DFT (LDA) run on Mg3PH3 (Pm-3m) finished: effective mass of electrons = 0.27 mₑ
SevenNet-0 (machine-learned potential) run on Nb₄N (Pm-3m, #221) finished: average volume per atom = 16.3 Å³ per atom
DFT-PBE run on Ir3Al4 (C2/m) (remark: doubtful: it includes the strain energy of another functional's geometry) finished: formation energy from the elements = -0.46 eV atom⁻¹
DFT (LDA) run on LaIr₃Si₂ (P6/mmm, #191) finished: computed band gap = 0.00 eV
DFT-PBE run on LiAl₅S₈ (F-43m, #216) finished: lowest zone-center optical phonon frequency (negative if imaginary) = 116.4 cm^-1, average high-frequency dielectric constant = 5.925, long-wavelength index of refraction (isotropic average) = 2.434, signed birefringence (n_ε − n_ω) = 0.000
optB88-vdW run on SnSe (Cmcm), -1.5% uniaxial strain along [100] finished: computed band gap = 0.37 eV [experiment: unstrained SnSe (Pnma): band gap = 0.88 eV (polycrystal, 95% dense, UV-Vis-NIR reflectance)]
DFT-PBE run on tungsten(VI) oxide (Cmcm, #63), +3.6% [001] uniaxial strain, lateral dimensions fixed finished: computed band gap = 1.01 eV [experiment: unstrained WO3 (P21/c): band gap = 2.6 eV]
DFT-PBEsol run on Pd₃Fe (R-3m, #166) finished: density of states N(E) averaged over approximately E_F ± 0.2 eV = 0.947 states/eV per atom, Fermi-surface average of v_F = 3.742 10⁵ m/s, spin polarization around the Fermi energy = -28.22 %, highest spin moment of any atom = 3.043 Bohr magnetons [experiment: Pd3Fe (ordered AuCu3 type, Pm-3m): ordered moment = 2.73 μB (for Fe)]
PBE+D3(BJ) run on WS3 (P4/nmm), at 2 GPa finished: average volume per atom = 26.5 Å³ per atom
Stillinger-Weber (force field) run on Zn₂Hg₃SeTe₄ (Imm2, #44) finished: bulk modulus B_0 = 48 GPa
DFT-PBE run on Ti₂S₃Se (P3m1, #156) finished: density of states N(E) averaged over approximately E_F ± 0.2 eV = 0.216 states/eV per atom
PET-OMat-S (machine-learned potential) run on Sr₂Ag₂SiGe (Pmm2, #25) (remark: doubtful: it relaxed to a cell whose proportions differ from the given one's by over 8%; without LO-TO splitting) finished: maximum zone-center phonon frequency (no LO-TO splitting) = 252 cm^-1
GFN1-xTB (tight binding) run on Sn₂Ge₅C (R3m, #160) finished: elastic modulus C44 = 23.26 GPa, VRH Poisson's ratio = 0.351, empirical Vickers hardness estimate = 3.542 GPa, polycrystalline longitudinal sound velocity = 4.265 km s⁻¹, polycrystalline shear wave velocity = 2.043 km s⁻¹, Debye temperature from elastic wave velocities = 241.8 K
SevenNet-l3i5 (machine-learned potential) run on KZn₁₃ (Fm-3c, #226) finished: average volume per atom = 17.0 Å³ per atom [experiment: volume = 16.94 Å³/atom (diffraction)]
DFT-PBE run on Ba₂ScTaO₆ (Pmm2, #25) (remark: doubtful) finished: effective mass of electrons = 0.58 mₑ
DFT-PBEsol run on In2AlSb2As (P3m1), +2.4% biaxial strain in the (0001) plane finished: out-of-plane strain normal to (0001) = -1.394 %